Calculated properties

PdCu4Bi in F-43m
functional: PET-OMAD-S (machine-learned potential)
shear modulus (VRH average): 33.86 GPa
polycrystalline Young's modulus (Hill): 93.37 GPa
elastic stiffness constant C11: 165.6 GPa
elastic stiffness constant C12: 109.5 GPa
elastic stiffness constant C44: 38.44 GPa
Hill-averaged Poisson ratio: 0.379

scheelite-type HfSiO4 in I41/a, -2.4% biaxial strain in the (110) plane
functional: HSE06 hybrid DFT
calculated VBM–CBM gap: 6.7 eV
experiment: unstrained HfSiO4 (amorphous): band gap = 6.0 eV

MgBe5S2Te4 in P3m1, uniaxial strain ∥ [0001]: +3%
functional: r2SCAN meta-GGA
average volume per atom: 22 Å3/atom

Ca2FeO3 in Immm
functional: HSE06 hybrid DFT
remark: doubtful
formation enthalpy: -2.5 eV/atom

tetragonal zircon bismuth orthovanadate, (001) biaxial strain, ε = +2.25%
functional: vdW-DF-cx
remark: without LO-TO splitting
highest-frequency Γ mode without LO–TO splitting: 838 cm-1
experiment: unstrained BiVO4 (I41/amd): highest zone-centre phonon = 858 cm⁻¹ (Raman)

Nb4Au3 in P6/mmm, same cell size and shape as Nb4Cu3
functional: AM05
remark: doubtful
electronic density of states near the Fermi level (within about 0.2 eV): 0.743 states/eV per atom

AgScS2 in P-4m2
functional: HSE06 hybrid DFT
calculated VBM–CBM gap: 2.8 eV

Cs2LiRhF6 in P-3m1
functional: PET-MAD-S 1.6 (machine-learned potential)
lowest optical phonon frequency at Γ (imaginary shown as negative): 43.12 cm-1

BaAu2Sn2 in I4/mmm, +4.5% shear strain between [110] and [001]
functional: MACE-MPA-0 (machine-learned potential)
remark: without LO-TO splitting
highest-frequency Γ mode without LO–TO splitting: 118 cm-1

AgCdHgGaTe4 in I-4
functional: AM05
formation enthalpy: -0.3 eV/atom

LaYSe3 in Pnma
functional: r2SCAN meta-GGA
remark: without LO-TO splitting
highest-frequency Γ mode without LO–TO splitting: 209 cm-1

RbLiSnCl6 in P312
functional: PET-OMat-S (machine-learned potential)
lowest optical phonon frequency at Γ (imaginary shown as negative): 45.22 cm-1

VCuPd2 in P4/mmm
functional: HSE06 hybrid DFT
average volume per atom: 14 Å3/atom

TiPSe in Immm
functional: DFT (PBEsol)
formation enthalpy: -1.1 eV/atom

ordered Ga0.8Al0.2N in I-4m2, 8 GPa
functional: DFT (PBEsol)
calculated VBM–CBM gap: 2.4 eV
experiment: Ga0.8Al0.2N (alloy, wurtzite, P63mc): band gap = 3.88 eV (film, 295 K, optical transmission)

Ca2LaNbO6 in R3, 4 GPa
functional: mBEEF
calculated minimum direct band gap: 4.407 eV

AuGeSb in P3m1
functional: HSE06 hybrid DFT
remark: without LO-TO splitting
highest-frequency Γ mode without LO–TO splitting: 129 cm-1

ordered Pb2CdSe1.5Te1.5 in Cm
functional: SevenNet-l3i5 (machine-learned potential)
remark: without LO-TO splitting
highest-frequency Γ mode without LO–TO splitting: 133 cm-1

CaAg2La in Fm-3m
functional: BLYP
formation enthalpy: -0.4 eV/atom

AgZrPd2 in P4/mmm
functional: DFT (PBEsol)
ρ_calc: 10.24 g/cc
average distance from each atom to its closest neighbor: 2.807 angstrom
unit-cell parameter a: 3.415 angstrom
unit-cell parameter c: 5.727 angstrom
average of the 8 shortest interatomic distances from the Ag site: 2.807 angstrom

TlGaSSe in C2/m, uniaxial strain ∥ [100]: +3%
functional: r²SCAN+rVV10
average volume per atom: 24 Å3/atom

RbSnInBr4Cl2 in C2, (001) biaxial strain, ε = -1.6%
functional: DFT-LDA
energy relative to the unstrained structure: 1.228 meV atom⁻¹
direction-averaged in-plane stress σ_ip (positive for tension): -0.338 GPa

Sn4P7N in R3
functional: r2SCAN meta-GGA
ρ_calc: 4.918 g/cc
average distance from each atom to its closest neighbor: 2.199 angstrom
unit-cell parameter a: 8.731 angstrom
unit-cell parameter c: 10.83 angstrom
average distance between each N atom and its closest neighbour: 1.700 angstrom
average distance between each P atom and its closest neighbour: 2.069 angstrom

CaLa3Al8 in P3m1
functional: DFT (PBEsol)
lowest optical phonon frequency at Γ (imaginary shown as negative): 87.97 cm-1
phonon contribution to the basal-plane electrical resistivity at room temperature: 66.95 uOhm cm
c-axis ρ_e-ph at room temperature: 65.42 uOhm cm
electron-phonon mass enhancement parameter λ: 0.448
electronic mean free path at room temperature: 3.851 nm

Hf2CoPtGe2 in P3m1
functional: MACE-MPA-0 (machine-learned potential)
formation enthalpy: -0.8 eV/atom

TaNiGa in F-43m, (001) biaxial strain, ε = +1%
functional: r2SCAN meta-GGA
average volume per atom: 16 Å3/atom

strontium dialuminate in C2/c, uniaxial strain ∥ [010]: -1%
functional: DFT (PBEsol)
static k value: 8

V2SiMoC4 in P3m1, -1% biaxial strain in the (0001) plane
functional: r2SCAN meta-GGA
lowest optical phonon frequency at Γ (imaginary shown as negative): 79.14 cm-1

ordered SrZr0.5Ti0.5O3 in C2/m
functional: HSE06+BSE
lowest direct exciton binding energy: 0.650 eV
refractive index n at 589 nm with electron-hole interaction: 2.283

MoNi4 in R-3m
functional: PBEsol+SOC
remark: doubtful
electronic density of states near the Fermi level (within about 0.2 eV): 1.622 states/eV per atom

La2Co2O3S2 in I4/mmm
functional: r2SCAN meta-GGA
remark: not the ground state
electronic density of states near the Fermi level (within about 0.2 eV): 0.214 states/eV per atom
spin polarization around the Fermi energy: -99.17 %
max. atomic spin moment m_s: 2.504 μB

LiCa2SbO in P4/mmm
functional: DFT (PBEsol)
calculated VBM–CBM gap: 0.2 eV